Computed values

diaspore (AlO2H)
functional: vdW-DF2
formation enthalpy: -2.50 eV atom⁻¹
experiment: formation enthalpy = -1000 kJ/mol, or -2.591 eV/atom (α, orthorhombic, 298.15 K)

Ga3Rh in P42/mnm
functional: BEEF-vdW, with its ensemble's spread
formation enthalpy: -0.38 eV atom⁻¹
experiment: formation enthalpy = -179 kJ/mol (by direct synthesis calorimetry)

1T-PtS2
functional: optB86b-vdW
remark: without LO-TO splitting
highest phonon wavenumber at q = 0 (without LO–TO splitting): 327 cm^-1
experiment: PtS2 (P-3m1): highest zone-centre phonon = 343 cm⁻¹ (film, Raman)

K3B6O10Br in R3m, on the r2SCAN structure
functional: evGW0
calculated minimum direct band gap: 8.93 eV

Ti2La2O7 in P21
functional: HSE06 hybrid DFT
static dielectric constant κ: 54.9
experiment: static permittivity = 47 (ceramic, at 7.8 GHz)

fcc Sr
functional: revPBE
net magnetic moment μ: 0.07 μ_B/atom

demicheleite-(I) (BiSI) in Pnma
functional: HSE06+D3
calculated minimum direct band gap: 2.45 eV
experiment: smallest direct gap = 1.63 eV (room-temperature photoluminescence peak)

VYO4 in I41/amd
functional: DFT-LDA
remark: the highest polar mode's
TO phonon wavenumber at the Brillouin zone centre: 839 cm^-1

CsCl-type AlSc
functional: revPBE+D3
cell parameter a: 3.310 Å
experiment: a = 3.388 Å

CsSbSe2 in P21/c
functional: LAK
formation enthalpy: -0.83 eV atom⁻¹

Nb2CaO6 in Pbcn, on the r2SCAN structure
functional: PBEsol with ACBN0's U's
calculated band gap: 4.95 eV

L21 SnMnPd2
functional: vdW-DF3-opt2
formation enthalpy: -0.37 eV atom⁻¹

YbB6 in Pm-3m
functional: B3LYP
net magnetic moment μ: 0.00 μ_B/atom

Ru2CeSi2 in I4/mmm
functional: HSE06 hybrid DFT
remark: in its own antiferromagnetic order
net magnetic moment μ: 0.00 μ_B/atom

Heusler AlTaNi2
functional: BEEF-vdW
volume: 13.5 Å³/atom

TmPO4 in I41/amd
functional: AM05
isotropic modulus of rigidity: 70.8 GPa
E_iso: 184 GPa
Poisson's ratio (polycrystalline average): 0.298
c11: 280 GPa
c12: 31.1 GPa
c13: 101 GPa
experiment: Young's modulus = 162 GPa (polycrystal, 98% dense), Poisson's ratio = 0.303 (polycrystal, 98% dense)